Computed values

crystal  space group  functional  volume [Å³ per atom]  experimental value
Na2LiSbSe3  P2_12_12_1, No. 19  r2SCAN+rVV10  25.5  -
CaY3Si  Pm-3m, No. 221  GGA-PBE  34.3  -
HfZrCl6  P-31m, No. 162  r2SCAN+D4  26.9  -
Li5TaSi2O9  P4mm, No. 99  r2SCAN meta-GGA  10.7  -
Ti4InAlC2  P-6m2, No. 187  r2SCAN meta-GGA  14.5  -
Zr4P3Te  P63/mmc  r2SCAN meta-GGA  20.0  -
SrSnS2  Pm, No. 6  vdW-DF-cx  25.8  -
ThMn2Si2  I4/mmm  r2SCAN meta-GGA  17.6  volume = 16.97 Å³/atom (diffraction)
PtP2  C2/c, No. 15  r2SCAN meta-GGA  16.9  PtP2 (Pa-3): volume = 15.40 Å³/atom (diffraction)
Nb10O23I4  Cmm2, No. 35  r2SCAN+rVV10  16.3  -
MgPdCd  Pnma  r2SCAN meta-GGA  17.6  -
CsTl(IO3)2  R3m  r2SCAN meta-GGA  19.6  -
SnTa2Se4  R3m, No. 160  GGA-PBE  23.9  -
Ba2ZrTiS6  I4, No. 79  r2SCAN+rVV10  23.5  -
La3O4Br  R-3m, No. 166  r2SCAN meta-GGA  19.7  -
TaSiAs  P4/nmm, No. 129  optB86b-vdW  16.1  volume = 16.03 Å³/atom (diffraction)
Na2GeS3  Cmc2_1, No. 36  GGA-PBEsol  24.8  -
K2SnH6  Fm-3m, No. 225  r2SCAN+rVV10  14.9  -
Cd(NO3)Cl  P21  r2SCAN+rVV10  14.8  -
AlICl6  P2_1, No. 4  r2SCAN+D4  29.2  volume = 28.75 Å³/atom (diffraction)
Sc2NH2  P-3m1, No. 164  r2SCAN meta-GGA  9.8  -
Pt2GaRhTe2  R3m  r2SCAN+D4  21.3  -
TlTe  P-3m1  r2SCAN+rVV10  36.7  TlTe (I4/mcm): volume = 32.37 Å³/atom (diffraction)
Li3MnCuAs2  Pnma, No. 62  r2SCAN meta-GGA  16.4  -